Computed values

ordered PbS<sub>0.5</sub>Se<sub>0.5</sub> (space group R-3m) was studied in HSE06, where its computed electronic band gap equals 0.89 eV. In the lab, PbS0.5Se0.5 (alloy, Fm-3m) shows a band gap of 0.33 eV (300 K).
Within WC, Cu<sub>2</sub>AgSn (space group Fm-3m) (+2.25% (001) biaxial strain, out-of-plane dimension fixed) is found to have a computed electronic band gap of 0.00 eV.
Cd4S2SeTe (space group Cm) was studied in HSE06@PBE, where its computed electronic band gap equals 1.18 eV.
Within PBE, cadmium(II) sulfide (space group P3<sub>1</sub>21) is found to have a computed electronic band gap of 0.48 eV. Measurements on CdS (P63mc) find a band gap of 2.4 eV (bulk).
ThGa<sub>2</sub> (space group I4<sub>1</sub>/amd) (ε<sub>biax</sub> = +0.8% in the (001) plane) was studied in HSEsol, where its computed electronic band gap equals 0.00 eV. In experiments on unstrained ThGa2 (Cc type, tetragonal, I41/amd), the band gap is 0 eV (a metal, no gap).
Ge2Bi2Te5 (space group Cm) (+3% biaxial strain in the (010) plane, other dimensions held) was studied in GLLB-SC, where its computed electronic band gap equals 0.79 eV.
Ag<sub>2</sub>Cu<sub>3</sub> (space group R-3m) was studied in PBEsol, where its computed electronic band gap equals 0.00 eV.
Rb<sub>2</sub>FBr (space group P4/mbm) (uniaxial [100] strain of +1%) was studied in PBE+D3(BJ), where its computed electronic band gap equals 3.55 eV.
stannic sulfide (space group Fd-3m) (ε<sub>biax</sub> = +2.25% in the (001) plane) was studied in PBE, where its computed electronic band gap equals 1.11 eV. In experiments on unstrained SnS2 (hexagonal, P-3m1), the band gap is 2.3 eV.
SnGe3Si12 (space group Cm) (+0.8% biaxial strain in the (100) plane) was studied in HSE06@PBE (remark: doubtful: the step to a band edge, which was taken from another method's bands, may not hold here), where its computed electronic band gap equals 0.83 eV.
BaPbSn<sub>2</sub>O<sub>6</sub> (space group P4/mmm) was studied in r2SCAN, where its computed electronic band gap equals 1.42 eV.
BiCuSeO (space group P4/nmm) (-3% biaxial strain in the (110) plane, other dimensions held) was studied in PBEsol, where its computed electronic band gap equals 0.42 eV. In the lab, unstrained BiCuSeO (ZrSiCuAs type, P4/nmm) shows a band gap of 0.8 eV (indirect).
Within LDA, ordered PbS<sub>0.4</sub>Se<sub>0.6</sub> (space group R-3m) is found to have a computed electronic band gap of 0.00 eV.
Nb<sub>3</sub>MoRu<sub>5</sub>Co<sub>3</sub> (space group Pmm2) (ε = +2% along [001], all other strain components zero) was studied in LDA, where its computed electronic band gap equals 0.00 eV.
Within PBE, ilmenite-type lithium metaniobate (space group R-3) (ε<sub>biax</sub> = +1.2% in the (10-10) plane) is found to have a computed electronic band gap of 3.93 eV. As measured, unstrained LiNbO3 (R3c) has a band gap of 4.0 eV (approximate value).
Within GW (G0W0 from PBEsol), BAlN2 (space group P-4m2) (-0.5% biaxial strain in the (001) plane) is found to have a computed electronic band gap of 4.57 eV.